Calculated properties

Formula; Symmetry; System; Functional; Remark; Result; measured
In1 Sb1 Se3; -; 2D sheet, in the unit cell of BiSbSe3; DFT (PBEsol); doubtful; valence band maximum below the vacuum level 5.46 eV; -
BN; Fmm2; -; optB88-vdW; without LO-TO splitting; highest-frequency Γ mode without LO–TO splitting 1367 cm-1; BN (hexagonal, P63/mmc): highest zone-centre phonon 1370 cm⁻¹ (Lorentz oscillator parameters from literature infrared data)
intermetallic AuAg2Bi; No. 187; -; PBEsol+D3(BJ); doubtful; ⟨vF⟩ 9.918 10⁵ m/s; -
indium scandium oxide (InScO3); No. 148; -; DFT (PBEsol); without LO-TO splitting; highest-frequency Γ mode without LO–TO splitting 616 cm-1; -
Zr3Sn3N8; R-3m; -; DFT (PBEsol); -; electron band mass 0.53 mₑ; -
GeSi4C5; I-4m2; -; DFT (PBEsol); doubtful; electron band mass 0.29 mₑ; -
lithium bromide (LiBr); No. 225; in the unit cell of LiCl; HSE06@PBE; -; calculated band gap 6.88 eV; unstrained LiBr (NaCl structure, Fm-3m): band gap 7.95 eV
CsCl-type MnPd; -; -; DFT (PBEsol); not the ground state; net magnetization 2.19 μ_B/atom; -
titanium tantalum niobium carbide (TiTa2Nb5C4); No. 156; -; SevenNet-l3i5 (machine-learned potential); -; "isotropic shear modulus μ (Hill approximation) 79.00 GPa; E_VRH 209.6 GPa; elastic tensor component C11 313.4 GPa; elastic tensor component C12 116.4 GPa; elastic tensor component C13 147.1 GPa; elastic tensor component C33 381.2 GPa"; -
As3 Ga4 N1; No. 65; -; DFT (PBE); -; "crystal density 6.176 g cm⁻³; mean nearest-neighbour distance 2.402 Å; unit cell dimension a 7.341 Å; length of lattice vector b 10.45 Å; cell length c 3.629 Å; average nearest-neighbor distance at the 6-coordinate Ga site 2.608 Å"; -
AgSbOSe; P3m1; -; MACE-MPA-0 (machine-learned potential); without LO-TO splitting; highest-frequency Γ mode without LO–TO splitting 509 cm-1; -
Li1 P1 S3; No. 12; uniaxial ε_[010] = +2%, ε⊥ = 0; DFT (PBE); -; calculated direct band gap 2.123 eV; -
Sn3S2Se; Immm; -3% biaxial strain in the (100) plane; PET-OMAD-S (machine-learned potential); -; "strain energy 13.08 meV atom⁻¹; mean in-plane stress (negative in compression) -2.933 GPa"; -
C5 Si3 W2; No. 119; -; DFT (PBEsol); doubtful: the average over energy may be far from the value at the Fermi level itself, and can even change the other way; density of states N(E) averaged over approximately EF ± 0.2 eV 0.328 states/eV per atom; -
vanadium tin sulfide (VSnS4); No. 156; +0.5% biaxial strain parallel to (0001); PBE+D3(BJ); -; "maximum site-projected spin moment 1.117 Bohr magnetons; strain energy 0.400 meV atom⁻¹; mean in-plane stress (negative in compression) 0.715 GPa"; -
lead(II) selenide (PbSe); -; 2D sheet, both in-plane lattice constants changed by +1%; GFN1-xTB (tight binding); -; "strain energy 2.675 meV atom⁻¹; average in-plane stress (tensile positive) 0.979 N/m"; -